At the r2SCAN level, Hg2Zn3SSe4 (R3m) shows a formation energy per atom of -0.58 eV/atom.
At the r2SCAN level, the magnesium lanthanum iron sulfide MgLa2FeS6 (R-3) shows a calculated energy band gap of 0.00 eV.
At the OFR2 level, the Al-W compound Al2W5 (R-3m) shows an atomic volume of 15.4 Å3/atom.
At the PBEsol+DMFT level, Cr2NiCu (P4/mmm) shows a maximum PM-phase persistent d-shell moment of 0.638 Bohr magnetons, a maximum equal-time d-shell moment of 2.162 Bohr magnetons and a ratio of the quasiparticle effective mass to the band mass of 1.610.
According to PBEsol, the Ru-Fe-Cu compound RuFeCu4 (Pmmm) (remark: doubtful) has a magneto-crystalline anisotropy energy per atom (positive values indicate an easy axis) of 0.006 meV atom⁻¹ and a Ku of 0.083 MJ/m³.
At the PBEsol level, Mn2IrNi3Ga2 (P-4m2) shows a speed of sound (longitudinal, polycrystalline) of 5.250 km/s, a polycrystalline transverse sound velocity of 2.630 km/s and a ΘD (elastic) of 382.1 K.
At the r2SCAN level, FeGe2 (iron digermanide) (P4_2/mnm) shows a formation energy per atom of 0.17 eV/atom.
At the PBEsol+DMFT level, the tantalum molybdenum nitride TaMoN (P4/nmm) (at a pressure of 3 GPa) shows a maximum PM-phase persistent d-shell moment of 0.036 Bohr magnetons, a maximum equal-time d-shell moment of 1.708 Bohr magnetons and a ratio of the quasiparticle effective mass to the band mass of 1.050.
According to PBEsol, the silver copper yttrium telluride Ag3CuY4Te8 (P-4) (remark: doubtful) has a mh* (harmonic average over directions) of 3.728 m0.
According to PBEsol, SrSbAsO6 (P-31c) has a modulus of rigidity (Hill average) of 53.70 GPa, an E_VRH of 138.3 GPa, a largest normal-mode wavenumber at the simulation cell's Brillouin-zone center of 713.1 1/cm, a median optical transition energy E_med of 9.412 eV, a ΔE relative to the P312 configuration of -1.390 meV atom⁻¹ and a Poisson's ratio from the Hill-averaged bulk and shear moduli of 0.288.
According to HSE06, the indium gallium sulfide InGaS3 (P6_1) (-3% strain applied along the [0001] axis) has an atomic volume of 23.8 Å3/atom.
At the PBEsol level, the yttrium nickel germanide Y3Ni4Ge4 (Immm) shows a formation energy per atom of -0.79 eV/atom.
At the RPA@r2SCAN level, the Pt-In compound Pt2In (P6_3/mmc) shows a formation energy per atom of -0.44 eV/atom.
In the lab, unstrained HgS (hexagonal, P3121) shows a band gap of 2.0 eV (300 K). According to vdW-DF, alpha-mercury sulfide (+1.5% shear deformation between [1-100] and [11-20]) has a calculated energy band gap of 0.68 eV.
At the HLE17 level, the Ca-Ni-Sn compound CaNiSn (P4/nmm) (-1% strain applied along the [001] axis) shows a density of states N(E) averaged over approximately EF ± 0.2 eV of 0.732 states/eV per atom.
According to WC, ScSeO (P-1) (remark: doubtful: it includes the strain energy of another functional's geometry) has a formation energy per atom of -2.33 eV/atom.
According to PET-OMAD-S (machine-learned potential), MgZn3Se3Te (Imm2) has a formation energy per atom of -0.70 eV/atom.
At the MS-PBEl level, the iridium cobalt nickel silicide IrCoNi2Si8 (R-3m) (at a pressure of 6 GPa) shows a density of states N(E) averaged over approximately EF ± 0.4 eV of 0.184 states/eV per atom.
According to LDA, Ti2MoWAg6Al6 (Fmmm) (-1.2% strain applied along the [010] axis) has a density of states N(E) averaged over approximately EF ± 0.4 eV of 0.714 states/eV per atom.
According to AM05, Hf2SiNi4Ge4 (Immm) has a density of states N(E) averaged over approximately EF ± 0.4 eV of 0.457 states/eV per atom.
At the HSE12s level, the La-Ru-Co-Al compound La2Ru3CoAl4 (P-4m2) (using the La2Ru3CoGa4 cell parameters) shows a calculated energy band gap of 0.00 eV.
Experimentally, unstrained Ag7Zr6F31 (R-3) has a volume of 12.61 Å³/atom (diffraction). At the r2SCAN level, the silver zirconium fluoride Ag7Zr6F31 (R-3) (-1% strain applied along the [11-20] axis) shows an atomic volume of 12.4 Å3/atom.
According to r2SCAN, the Co-Ag-Cu compound Co2AgCu2 (R-3m) has a density of states N(E) averaged over approximately EF ± 0.2 eV of 0.576 states/eV per atom, a spin polarization ratio near the Fermi energy of -56.01 % and a max. atomic spin moment ms of 1.927 Bohr magnetons.
At the HSE06 level, LaInZnTe3 (Cmcm) shows a calculated smallest direct gap of 1.728 eV.
According to HSE12s+SOC, CuAgSbO3 (Pc) has a calculated smallest direct gap of 2.741 eV.
According to rev-vdW-DF2, Sn2As2Te5 (P-3m1) (P-3m1 configuration, 14% heteroatomic pairs) has a calculated energy band gap of 0.00 eV.
According to PBEsol, the barium oxide Ba4O3 (R-3m) has a calculated energy band gap of 0.00 eV.
According to r2SCAN, LaScO2Se (Cmcm) (+1.2% strain applied along the [100] axis) has a strain energy of 1.037 meV atom⁻¹ and a uniaxial stress (tension positive) of 1.652 GPa.
According to PBEsol, CsMg4SbP2 (P4/mmm) has a formation energy per atom of -0.56 eV/atom.
According to MVS, InGa2TeSe2 (P3m1) (at a pressure of 1.5 GPa) has a calculated energy band gap of 1.19 eV.
According to PBEsol, the Sr-La-Cu-Ga compound SrLaCu2Ga12 (I4/mmm) has a formation energy per atom of -0.37 eV/atom.
At the LDA level, BAlN2 (Pca21) shows a CBM effective mass of 0.67 m0.